First-principles data

When ZnCuMg2O4 [P4mm] is calculated with PBE, the calculated density is 5.130 g/cc, the average nearest-neighbor distance ⟨dNN⟩ is 2.116 Å, the unit-cell parameter a is 3.027 Å, the cell length c is 8.530 Å and the mean distance between the copper site and the 6 closest atoms is 2.140 Å. We ran PBEsol on VZr2N3 [Immm] and found that its calculated density is 7.012 g/cc, its average nearest-neighbor distance ⟨dNN⟩ is 2.176 Å, its unit-cell parameter a is 3.130 Å, its length of lattice vector b is 4.464 Å, its cell length c is 9.338 Å and its mean distance between the vanadium site and the 6 closest atoms is 2.184 Å. We ran PBE on AlInAsSb [R3m] and found that its calculated density is 4.709 g/cc, its average nearest-neighbor distance ⟨dNN⟩ is 2.585 Å, its unit-cell parameter a is 4.395 Å, its cell length c is 21.41 Å and its avg. 1NN shell distance (As site) is 2.479 Å. We ran PBEsol on WNbO5 [Pmc2_1] and found that its calculated density is 4.845 g/cc, its average nearest-neighbor distance ⟨dNN⟩ is 1.833 Å, its unit-cell parameter a is 3.604 Å, its length of lattice vector b is 11.95 Å, its cell length c is 5.680 Å and its mean distance between the niobium site and the 4 closest atoms is 1.901 Å. We ran PBE on cubic double perovskite Pb2ScSbO6 and found that its calculated density is 8.201 g/cc, its average nearest-neighbor distance ⟨dNN⟩ is 2.188 Å, its unit-cell parameter a is 8.185 Å and its mean distance between the antimony site and the 6 closest atoms is 1.999 Å. When Pb2ScSbO6 (Fm-3m) is measured, a = 8.105 Å (double perovskite). We ran PBEsol on VGeSn [Fdd2] and found that its calculated density is 7.939 g/cc, its average nearest-neighbor distance ⟨dNN⟩ is 2.662 Å, its unit-cell parameter a is 5.169 Å, its length of lattice vector b is 8.976 Å, its cell length c is 8.738 Å and its mean distance between the tin site and the 10 closest atoms is 2.858 Å. We ran PBE+D3(BJ) on AlInO3 [R3m] and found that its calculated density is 5.701 g/cc, its average nearest-neighbor distance ⟨dNN⟩ is 1.945 Å, its unit-cell parameter a is 3.257 Å, its cell length c is 18.05 Å and its avg. 1NN shell distance (O site) is 1.969 Å. When Pd5Sr [P6/mmm] is calculated with PBEsol, the calculated density is 9.489 g/cc, the average nearest-neighbor distance ⟨dNN⟩ is 2.743 Å, the unit-cell parameter a is 5.360 Å, the cell length c is 4.359 Å and the mean distance between the strontium site and the 18 closest atoms is 3.334 Å. When it is measured, the density is 9.266 g/cm³ (Cu5Ca type) and a = 5.411, c = 4.416 Å (Cu5Ca type, X-ray diffraction). We ran rev-vdW-DF2 on molybdite (MoO3) and found that its calculated density is 4.679 g/cc, its average nearest-neighbor distance ⟨dNN⟩ is 1.770 Å, its unit-cell parameter a is 14.14 Å, its length of lattice vector b is 3.703 Å, its cell length c is 3.903 Å and its minimum distance from Mo to any other atom is 1.684 Å. Experimentally, it has a density of 4.696 g/cm³ (299 K) and a = 13.853, b = 3.696, c = 3.961 Å (293 K, diffraction, on the paper's own axes). When CsAsF6 [R-3] is calculated with PBE, the calculated density is 3.384 g/cc, the average nearest-neighbor distance ⟨dNN⟩ is 1.981 Å and the mean distance between the cesium site and the 6 closest atoms is 3.333 Å. When NiAs [Fm-3m] is calculated with PBE, the calculated density is 7.459 g/cc, the average nearest-neighbor distance ⟨dNN⟩ is 2.459 Å, the unit-cell parameter a is 4.918 Å and the minimum distance from Ni to any other atom is 2.459 Å. Experiment gives NiAs (P63/mmc) a density of 7.78 g/cm³. When K3SbS4 [I-43m] is calculated with r2SCAN, the calculated density is 2.622 g/cc, the average nearest-neighbor distance ⟨dNN⟩ is 2.662 Å, the unit-cell parameter a is 7.748 Å and the mean distance between the potassium site and the 4 closest atoms is 3.166 Å. We ran PBEsol on In4NSb3 [Cm] and found that its calculated density is 6.062 g/cc, its average nearest-neighbor distance ⟨dNN⟩ is 2.488 Å, its unit-cell parameter a is 14.38 Å, its length of lattice vector b is 4.291 Å, its cell length c is 7.570 Å and its lattice angle β of the conventional cell is 100.5 °. We ran PBEsol on ZnMg2As2 [I4/mmm] and found that its calculated density is 3.833 g/cc, its average nearest-neighbor distance ⟨dNN⟩ is 2.467 Å, its unit-cell parameter a is 3.881 Å, its cell length c is 15.18 Å and its avg. 1NN shell distance (As site) is 2.289 Å. When AlMg [Fd-3m] is calculated with PBEsol, the calculated density is 2.236 g/cc, the average nearest-neighbor distance ⟨dNN⟩ is 2.914 Å, the unit-cell parameter a is 6.730 Å and the mean distance between the magnesium site and the 8 closest atoms is 2.914 Å. We ran r2SCAN on Al [Im-3m] and found that its calculated density is 2.778 g/cc, its average nearest-neighbor distance ⟨dNN⟩ is 2.757 Å, its unit-cell parameter a is 3.183 Å and its minimum distance from Al to any other atom is 2.757 Å. Measurements on Al (Fm-3m) find a density of 2.7 g/cm³ (cast). We ran r2SCAN on Pt2SrCaO6 [P-6m2] and found that its calculated density is 7.444 g/cc, its average nearest-neighbor distance ⟨dNN⟩ is 2.158 Å, its unit-cell parameter a is 5.332 Å, its cell length c is 5.562 Å and its mean distance between the calcium site and the 6 closest atoms is 2.666 Å. We ran PBE on Ag [Fm-3m] and found that its calculated density is 10.04 g/cc, its average nearest-neighbor distance ⟨dNN⟩ is 2.933 Å, its unit-cell parameter a is 4.147 Å and its mean distance between the silver site and the 12 closest atoms is 2.933 Å. In experiments on it, the density is 10.49 g/cm³ (cubic) and a = 4.09 Å (fcc, 300 K, derived from recommended density). When TaP2SbO10 [P4mm] is calculated with PBEsol, the calculated density is 4.104 g/cc, the average nearest-neighbor distance ⟨dNN⟩ is 1.746 Å, the unit-cell parameter a is 4.900 Å, the cell length c is 8.841 Å and the mean distance between the phosphorus site and the 5 closest atoms is 1.719 Å. We ran PBE on ordered Ge0.5Sn0.5N [R-3m] and found that its calculated density is 6.863 g/cc, its average nearest-neighbor distance ⟨dNN⟩ is 2.321 Å, its unit-cell parameter a is 3.325 Å, its cell length c is 16.63 Å and its mean distance between the tin site and the 6 closest atoms is 2.269 Å. When AlPtW6 [Pm-3] ((001) biaxial strain, ε = +1%) is calculated with PBE, the calculated density is 17.12 g/cc, the average nearest-neighbor distance ⟨dNN⟩ is 2.567 Å, the shortest center-to-vertex distance in the W coordination polyhedron is 2.465 Å, the maximum first-shell bond length around tungsten is 3.099 Å and the strain perpendicular to the (001) plane is -0.479 %. We ran PBEsol on Zn2TeS [P4/mmm] and found that its calculated density is 6.187 g/cc, its average nearest-neighbor distance ⟨dNN⟩ is 2.690 Å, its unit-cell parameter a is 3.805 Å, its cell length c is 5.384 Å and its mean distance between the zinc site and the 6 closest atoms is 2.691 Å. When CrWNb2N4 [Amm2] is calculated with PBEsol, the calculated density is 10.00 g/cc and the average nearest-neighbor distance ⟨dNN⟩ is 2.144 Å. When half-Heusler BiCoZr (-1% uniaxial deformation along [001]) is calculated with PBEsol, the calculated density is 10.37 g/cc, the average nearest-neighbor distance ⟨dNN⟩ is 2.654 Å, the shortest center-to-vertex distance in the Co coordination polyhedron is 2.654 Å, the maximum first-shell bond length around cobalt is 2.654 Å and the average lateral strain is 0.215 %.